With PET-OMAD-S+D3(BJ) (machine-learned potential), we obtain for Hf3Ge3N8 (space group P-6) an elastic constant C44 of 33.46 GPa, a polycrystalline Poisson's ratio ν (Hill average) of 0.379, a longitudinal wave speed c_L in a polycrystal of 4.964 km s⁻¹, a polycrystalline transverse sound velocity of 2.189 km s⁻¹ and a Debye temperature from elastic wave velocities of 303.3 K.
Calculations on SrSnTi2Se6 (space group P4/mmm) (at 3 GPa) with PBEsol (remark: doubtful) yield a density of states N(E) averaged over approximately E_F ± 0.2 eV of 0.371 states/eV per atom.
With PBEsol, we obtain for MnHfO2S2 (space group Cmmm) (at 16 GPa) an a-axis lattice constant of 6.394 Å, a lattice constant b of 8.209 Å, a length of lattice vector c of 2.968 Å, a crystallographic density D_x of 7.026 g/cc, a mean nearest-neighbour distance of 2.019 Å and an average distance from the Mn site to its 4 nearest neighbors of 1.885 Å.
Calculations on HfSiC2 (space group P3m1) (-1.5% biaxial strain in the (0001) plane) with PET-MAD-S 1.6 (machine-learned potential) yield a ΔE vs. the undeformed cell of 6.744 meV atom⁻¹ and a half-trace of the in-plane stress tensor (compression negative) of -5.767 GPa.
Calculations on S2MoO9 (space group P-3m1) with SCAN (remark: doubtful) yield a density of states N(E) averaged over approximately E_F ± 0.4 eV of 0.155 states/eV per atom.
Calculations on Li4SrCTe (space group R3m) (at 9 GPa) with r²SCANh yield a calculated E_g (direct) of 1.394 eV.
Calculations on Al2GaScN4 (space group P3m1) with PBEsol yield a volume per atom of 11.6 Å³ per atom.
With r2SCAN, we obtain for Al4Ba (space group I4/mmm) (+3% biaxial strain in the (001) plane) a calculated E_gap of 0.00 eV.
With HSE06, we obtain for Ge3S5Se (space group P3m1) a calculated E_g (direct) of 1.226 eV.
With revPBE+D3(BJ), we obtain for a sheet of AlBAs2 an ionization potential of 4.92 eV.
With SevenNet-l3i5 (machine-learned potential), we obtain for Ge2ZrSnO6 (space group P4/mmm) a shear modulus (VRH average) of 55.11 GPa, a VRH-averaged elastic modulus E of 148.9 GPa, an elastic constant C11 of 247.4 GPa, an elastic constant C12 of 169.4 GPa, an elastic constant C13 of 94.78 GPa and an elastic constant C33 of 285.7 GPa.
With PBE0@PBE, we obtain for CdMgSe2 (space group R3m) (-1% biaxial strain in the (10-10) plane) a calculated E_g (direct) of 2.738 eV.
Calculations on Nb3Hf2 (space group Fmmm) (-0.75% biaxial strain in the (100) plane) with PBE yield an a-axis lattice constant of 3.419 Å, a lattice constant b of 4.886 Å, a length of lattice vector c of 23.39 Å, a crystallographic density D_x of 10.81 g/cc, a mean nearest-neighbour distance of 2.834 Å and a shortest Nb–neighbor distance in the first coordination shell of 2.718 Å.
With r2SCAN, we obtain for ZrSiO4 (space group P2) a lowest zone-center optical phonon frequency (negative if imaginary) of 51.30 cm^-1, an average ε_∞ of 2.878 and a long-wavelength index of refraction (isotropic average) of 1.697. Experimentally, ZrSiO4 (phase not stated) has an electronic permittivity of 3.8 (from refractive index squared). Experimentally, ZrSiO4 (zircon, I41/amd) has a refractive index of 1.925 (at 589 nm).
Calculations on orthorhombic NiGe (space group Pnma) with PET-OMat-S (machine-learned potential) yield a shear modulus (VRH average) of 50.79 GPa, a VRH-averaged elastic modulus E of 135.2 GPa, a polycrystalline Poisson's ratio ν (Hill average) of 0.331, a longitudinal wave speed c_L in a polycrystal of 5.011 km s⁻¹, a polycrystalline transverse sound velocity of 2.521 km s⁻¹ and a Debye temperature from elastic wave velocities of 352.2 K.
Calculations on Al2ZnNiZr2 (space group C2/m) (-1% biaxial strain in the (001) plane) with PBE yield a volume per atom of 16.8 Å³ per atom.
Calculations on CdCu2Zr (space group Fm-3m) with PBE yield a calculated E_gap of 0.00 eV.
With LDA, we obtain for Ga2SeTe2 (space group R-3m) a density of states N(E) averaged over approximately E_F ± 0.2 eV of 0.430 states/eV per atom.
With PBE, we obtain for TlCsAs2F12 (space group P-1) (-3.6% biaxial strain in the (001) plane) a volume per atom of 17.1 Å³ per atom.
With GLLB-SC, we obtain for CaC2-type BaO2 (-1% uniaxial strain along [100]) an orientationally averaged effective hole mass (harmonic average) of 3.295 m_0.
With PBEsol, we obtain for Ge2SeTe (space group R-3m) (remark: doubtful: the gap is so narrow that the bands may be crossed or inverted) a calculated E_gap of 0.09 eV.
With r2SCAN, we obtain for VTiMoNbO8 (space group Cm) (remark: doubtful: it includes the strain energy of another functional's geometry) a heat of formation of -2.63 eV per atom.
Calculations on PdFe (space group Pm-3m) with PBEsol (remark: not the ground state) yield a magnetization M of 1.70 μB per atom. In the lab, Fe0.5Pd0.5 (alloy, Fm-3m) shows a saturation moment per atom of 1.586 μB.
With PBEsol, we obtain for Mg2GeSiO6 (space group R3) (R3 order with 12% unlike pairs) an orientationally averaged effective hole mass (harmonic average) of 2.302 m_0.